Calculated properties

Compound; Symmetry; Functional; Atomic volume [Å3/atom]; lab value
Ni2Mg2Ca; I4/mmm, #139; r2SCAN meta-GGA; 18.9; -
Ta2Zn2Mg2O9; P-3c1, #165; r2SCAN+rVV10; 10.7; -
Pd2MgAs; Fm-3m, #225; r2SCAN meta-GGA; 15.6; -
Y2C2Se; C2/m, #12; r2SCAN+rVV10; 17.8; -
AuAgRa2; Amm2, #38; r2SCAN meta-GGA; 37.6; -
RuTh2N2; I4/mmm, #139; DFT (PBEsol); 16.2; -
Ir2SnSe3; P2_1, #4; r2SCAN meta-GGA; 19.2; -
GaZnBO4; I-4, #82; HSE06 hybrid DFT; 10.5; -
PtBaSi3; I4mm, #107; r2SCAN meta-GGA; 19.7; -
BiCaI; P4/nmm, #129; r2SCAN+rVV10; 32.3; -
Hf5Si3; P63/mcm; r2SCAN meta-GGA; 18.3; -
NBrCl2; Pmm2; r2SCAN+D4; 34.4; -
Tl2Pt; I4/mcm, #140; r2SCAN meta-GGA; 22.6; volume = 21.58 Å³/atom (diffraction)
ordered NaBr0.8Cl0.2; R-3m, #166; r2SCAN meta-GGA; 25.4; -
ordered GeI0.5Cl1.5; Cm, #8; r2SCAN+rVV10; 32.6; -
Sc3AuBe3Si2; P-6; r2SCAN meta-GGA; 15.5; -